{"compound": "GaHg2AgTe4", "space_group": "#121", "system": "ε_biax = +2.4% in the (001) plane", "method": "r2SCAN+D3(BJ)-ATM+SOC", "elastic strain energy [meV per atom]": 4.592, "mean biaxial stress (tension positive) [GPa]": 0.930}
{"compound": "LiGaSeS", "space_group": "I212121", "system": "+1.5% biaxial strain in the (001) plane", "method": "optB88-vdW", "volume [Å³ per atom]": 22.3}
{"compound": "Cu3PS4", "space_group": "#215", "system": "lattice fixed to that of Cu3PSe4", "method": "AM05+SOC", "mean density of states in a window of roughly ±0.2 eV centred on EF [states/eV per atom]": 0.206}
{"compound": "Li6PO5F", "space_group": "#216", "method": "r²SCAN", "lowest optical-branch frequency at the BZ center (negative for an imaginary mode) [cm⁻¹]": -200.3, "mean high-frequency relative permittivity": 2.328, "long-wavelength refractive index n∞ averaged over polarisation directions": 1.526, "birefringence (ne − no)": 0.000}
{"compound": "PdRuP", "space_group": "#216", "method": "vdW-DF-C09", "remark": "doubtful", "mean density of states in a window of roughly ±0.4 eV centred on EF [states/eV per atom]": 0.495}
{"compound": "Al3CuLu2", "space_group": "#156", "method": "r²SCAN", "mean density of states in a window of roughly ±0.2 eV centred on EF [states/eV per atom]": 0.371, "isotropically averaged Drude plasma energy [eV]": 3.342, "ħω_p,ab [eV]": 3.849, "free-carrier plasma energy in the c direction [eV]": 1.968, "ρ × λ (directional average) [10⁻¹⁶ Ω m²]": 23.50, "resistivity–mean free path product in the basal plane [10⁻¹⁶ Ω m²]": 18.63}
{"compound": "P2Te3", "space_group": "#12", "method": "LDA", "remark": "doubtful: the gap is so narrow that the bands may be inverted", "me* [m_0]": 0.11}
{"compound": "SnRe3", "space_group": "#223", "method": "r²SCAN", "formation energy [eV/atom]": 0.69}
{"compound": "ZnCs2Cl2F3", "space_group": "#65", "method": "SevenNet-l3i5 (machine-learned potential)", "formation energy [eV/atom]": -2.02}
{"compound": "PtV3Hf2", "space_group": "#166", "system": "uniaxial strain ∥ [0001]: +1.5%", "method": "PET-OMAD-S (machine-learned potential)", "elastic strain energy [meV per atom]": 2.226, "longitudinal stress in uniaxial tension (+) or compression (−) [GPa]": 3.072}
{"compound": "InTlS2-II", "space_group": "#166", "method": "r²SCAN", "volume [Å³ per atom]": 24.3, "measured": "volume 23.39 Å³/atom (diffraction)"}
{"compound": "Bi2O2Se", "space_group": "#139", "method": "mBEEF", "volume [Å³ per atom]": 18.6, "measured": "volume 18.49 Å³/atom (diffraction)"}
{"compound": "KCs4F5", "space_group": "#79", "method": "HSE06", "calculated minimum direct band gap [eV]": 7.429}
{"compound": "Mg3CaO4", "space_group": "Cmmm", "method": "PBEsol+D3(BJ)", "calculated minimum direct band gap [eV]": 4.284}
{"compound": "Ir4Sb4Se3S", "space_group": "#146", "method": "optB88-vdW", "remark": "doubtful: it includes the strain energy of another functional's geometry", "formation energy [eV/atom]": -0.36}
{"compound": "AlGa4PSb4", "space_group": "#160", "method": "OFR2", "remark": "doubtful: it includes the strain energy of another functional's geometry", "formation energy [eV/atom]": -0.20}
{"compound": "MgSe2", "space_group": "R-3m", "system": "+3.6% biaxial strain in the (0001) plane, other dimensions held", "method": "AM05", "lowest optical-branch frequency at the BZ center (negative for an imaginary mode) [cm⁻¹]": 78.72}
{"compound": "TiPd2Sn", "space_group": "I4/mmm", "method": "PET-MAD-S 1.6 (machine-learned potential)", "elastic stiffness constant C44 [GPa]": 58.56, "VRH Poisson's ratio": 0.391, "vL (polycrystal) [km s⁻¹]": 4.325, "transverse elastic wave velocity in the polycrystal [km s⁻¹]": 1.831, "Debye temperature derived from elastic moduli [K]": 242.0, "measured": "Debye temperature 237 K (polycrystal, calorimetric, low-temperature specific heat)"}
{"compound": "MnRh2Al3", "space_group": "P4/mmm", "system": "+0.75% biaxial strain in the (001) plane", "method": "SevenNet-0 (machine-learned potential)", "lowest optical-branch frequency at the BZ center (negative for an imaginary mode) [cm⁻¹]": 103.6}
{"compound": "Ti2NbNi", "space_group": "Cmmm", "method": "PBEsol", "remark": "doubtful: it relaxed to a cell whose proportions differ from the given one's by over 8%", "volume [Å³ per atom]": 14.9}
{"compound": "Ga2ZnMgSr", "space_group": "#119", "method": "PBEsol", "remark": "without LO-TO splitting", "highest-frequency Γ mode without LO–TO splitting [cm⁻¹]": 248}
{"compound": "SnTaMoSe6", "space_group": "#156", "method": "optB88-vdW", "volume [Å³ per atom]": 23.9}
{"compound": "Ag2CdSiSe3Te", "space_group": "Cm", "method": "optB88-vdW", "calculated band gap Eg [eV]": 0.17}
{"compound": "WTaS2Se2", "space_group": "#156", "system": "ε_biax = +1% in the (0001) plane", "method": "r2SCAN+D3(BJ)", "remark": "without LO-TO splitting", "highest-frequency Γ mode without LO–TO splitting [cm⁻¹]": 405}